DFT results

| crystal | space group | theory | remark | maximum zone-center phonon frequency (no LO-TO splitting) [cm-1] | experiment |
|---|---|---|---|---|---|
| Cs2TiPCl | P-6m2, hexagonal | SevenNet-0 (machine-learned potential) | without LO-TO splitting | 254 | - |
| Sn2CGe | P6_3mc, hexagonal | PET-OMat-S (machine-learned potential) | without LO-TO splitting | 498 | - |
| Al5InP3As3 | Cm, monoclinic | DFT-PBEsol | without LO-TO splitting | 408 | - |
| Sb2SeTe2 | Cm, monoclinic | DFT-PBE | without LO-TO splitting | 176 | Sb2SeTe2 (rhombohedral tetradymite-type, R-3m): highest zone-centre phonon = 168 cm⁻¹ (300 K, polarised micro-Raman) |
| GaAl4As5 | R3m, rhombohedral | DFT-PBE | without LO-TO splitting | 372 | - |
| Hf3As2S3 | P-62m | PET-OMat-S (machine-learned potential) | without LO-TO splitting | 379 | - |
| NbMo2 | Fmmm, orthorhombic | PET-MAD-S 1.6 (machine-learned potential) | without LO-TO splitting | 209 | - |
| YSc2InN4 | I-4m2, tetragonal | DFT-PBEsol | without LO-TO splitting | 510 | - |